DFT results

Within SevenNet-0 (machine-learned potential), Ag$_{2}$CdPd$_{4}$ in Immm, no. 71 is found to have a polycrystalline shear modulus in the Voigt-Reuss-Hill approximation of 27.54 GPa, a Young's modulus (Voigt–Reuss–Hill average) of 76.83 GPa, a Poisson's ratio (Voigt–Reuss–Hill average) of 0.395, a polycrystalline longitudinal elastic wave velocity v$_{l}$ of 3.858 km s⁻¹, a polycrystalline shear wave velocity of 1.606 km s⁻¹ and a Debye temperature (elastic) of 211.4 K.
NiAgIn4 in P4/mmm was studied in LDA, where its DOS within ~0.2 eV of E$_{F}$ equals 0.375 states/eV per atom.
Ni$_{4}$CoFe in P2$_{1}$/m, no. 11 was studied in r²SCAN, where its V/N equals 10.8 Å³ per atom.
Al$_{3}$CuP$_{2}$Se$_{2}$ in P$\bar{4}$m2, no. 115 was studied in SCAN+rVV10, where its average electron effective mass equals 0.40 mₑ.
Within GGA-PBEsol, LiAgIn2Se4 in I-4 is found to have a V/N of 26.5 Å³ per atom.
CaLa2RhO6 in R-3 (-2.25% biaxial strain in the (0001) plane, other dimensions held) was studied in HSE06, where its max. atomic spin moment m$_{s}$ equals 0.735 Bohr magnetons.
Within GGA-PBEsol, Ni$_{3}$Ru$_{5}$ in Cmmm, no. 65 is found to have a DOS within ~0.2 eV of E$_{F}$ of 1.259 states/eV per atom.
K2NiF4-type ZrBa$_{2}$O$_{4}$ (uniaxially strained by +3% along [001]) was studied in LAK, where its V/N equals 17.7 Å³ per atom. Experimentally, unstrained ZrBa2O4 (I4/mmm) has a volume of 17.16 Å³/atom (diffraction).